Calculated properties

As measured, GaCuO2 (Pna21) has a band gap of 1.47 eV (powder, diffuse reflectance absorption edge).
Q: What does hybrid DFT (HSE06) give for 2H-GaCuO2 [P63/mmc]?
A: The calculated minimum vertical band gap is 3.841 eV.

Task: estimate the DFT-PBEsol result for platinum calcium oxide (PtCaO2) [R-3m].
Answer: calculated density 7.581 g cm⁻³, average nearest-neighbor distance 1.990 Å, length of lattice vector a 3.280 Å, unit-cell edge length c 18.84 Å and average nearest-neighbor distance at the 6-coordinate Ca site 2.265 Å